How well do first-principles methods describe SrGa2H2 (P-3m1)?

Volume. Calculations give 15.54 Å³/atom with r2SCAN-L, 16.21 Å³/atom with SevenNet-0 (machine-learned potential), 15.4 Å³/atom with r2SCAN+rVV10, 15.8 Å³/atom with optB88-vdW, 15.84 Å³/atom with PET-OMat-S (machine-learned potential), 15.04 Å³/atom with PBEsol, 15.66 Å³/atom with r2SCAN, 15 Å³/atom with PET-OMAD-S (machine-learned potential), 14.41 Å³/atom with LDA, 15.13 Å³/atom with HSEsol, 16.08 Å³/atom with PBE and 15.77 Å³/atom with HSE06. Experiment gives 15.71 Å³/atom (diffraction).

Lattice constant a. Calculations give 4.354 Å with PBEsol, 4.378 Å with r2SCAN and 4.433 Å with PBE. Experiment gives 4.393 Å (diffraction).

Lattice constant c. Calculations give 4.726 Å with PBE, 4.581 Å with PBEsol and 4.726 Å with r2SCAN. Measurements give 4.699 Å.